revPBE run on Y₈BiSb₃S₆ [#187] (remark: doubtful: it includes the strain energy of another functional's geometry) finished: formation energy = -1.47 eV atom⁻¹
r²SCAN+D3(BJ) run on MgGePb₂N₄ [#82], substitutional In impurity at the Ge site, 1 in 4 (remark: doubtful: it includes the strain energy of another functional's geometry) finished: substitution energy = 0.72 eV
PBE run on lacunar spinel GaNb₄Se₈ finished: D(E) averaged from about 0.4 eV below to about 0.4 eV above EF = 0.490 states/eV per atom
PBEsol run on (112̄0)-oriented In₂GaAs₃ surface [#156], 6.3 Å film finished: ionisation energy = 4.97 eV
PBE run on (010)-oriented NbWSi₄ surface [#65], 4.0 Å film finished: WF = 4.42 eV
PBEsol run on In2GaAlO6 [R3], Cd substituting for In (site 2 of 2), 1 in 8 (remark: doubtful) finished: net μ_spin per cell = 1 Bohr magnetons
PBEsol run on fcc Ca [Fm-3m], (110) surface, 5.8 Å film finished: WF = 2.85 eV; vs lab value: Ca (fcc, Fm-3m): work function 2.9 eV
PET-MAD-S 1.6+D3(BJ) (machine-learned potential) run on Al4TeSe2S [P3m1], neutral S vacancy, 32-atom cell, from the pure elements finished: defect formation energy = 4.55 eV
PBEsol run on (112̄0)-oriented HfMoCN surface [#156], 7.4 Å film finished: WF = 4.05 eV
PBE run on Ni₃IrGe₂Si₂ [#107] finished: mean atomic volume = 13.1 Å³/atom
MACE-MPA-0 (machine-learned potential) run on Hf2InC MAX phase [P63/mmc], (10-10) surface, 11.5 Å film finished: γ_surf = 2.10 J/m²
PBEsol+D3(BJ) run on rutile germanium dioxide finished: calculated minimum direct energy gap = 1.439 eV; vs lab value: band gap 4.68 eV (rutile, 10 K, optical absorption)
PBEsol run on SnGeSi [Cm] finished: mean atomic volume = 25.3 Å³/atom
PBEsol run on ordered Cs₀.₅K₀.₅HF₂ [#97], neutral Cs antisite on the K site, under -1.5% of biaxial strain in the (001) plane, 32-atom cell finished: mean radial displacement of the defect's first coordination shell (positive outward) = 0.186 Å, largest displacement of a host atom = 0.215 Å
PBE run on quartz-type beryllium fluoride [#152], neutral F vacancy, 27-atom cell, Be-rich finished: defect formation energy = 2.17 eV
optB88-vdW run on (010)-oriented ordered Sc₀.₇₅Al₀.₂₅N surface [#12], 6.2 Å film (remark: doubtful: it includes the strain energy of another functional's geometry) finished: γ_surf = 2.83 J/m²
PBEsol run on BaTa₃O₆ [#8], neutral Ta self-interstitial, 30-atom cell finished: largest displacement of a host atom = 1.071 Å
PBE run on (010)-oriented TiGeO₄ surface [#65], 12.9 Å film finished: conduction band minimum below the vacuum level = 6.39 eV
r2SCAN run on ordered Mg₀.₂₅Zn₀.₇₅O [#38], neutral Zn antisite on the Mg site, 32-atom cell finished: mean radial displacement of the defect's first coordination shell (positive outward) = 0.017 Å, largest displacement of a host atom = 0.017 Å
LDA run on MnHgSeTe [P3m1], (11-20) surface, 8.8 Å film (remark: not the ground state; doubtful: it includes the strain energy of another functional's geometry) finished: γ_surf = 0.33 J/m²
PBE run on RhCuAl₄ [#97] (remark: doubtful) finished: D(E) averaged from about 0.2 eV below to about 0.2 eV above EF = 0.386 states/eV per atom
r2SCAN run on (101)-oriented Zr₂Rh surface [#140], 4.2 Å film finished: γ_surf = 1.76 J/m²
PBEsol run on rutile tin dioxide, neutral F in an interstitial position, 24-atom cell, Sn-rich finished: defect formation energy = 1.17 eV
r2SCAN run on ordered In₀.₅Ga₀.₅As [#38], neutral Ga vacancy (site 2 of 2), 32-atom cell finished: mean radial displacement of the defect's first coordination shell (positive outward) = -0.154 Å, largest displacement of a host atom = 0.258 Å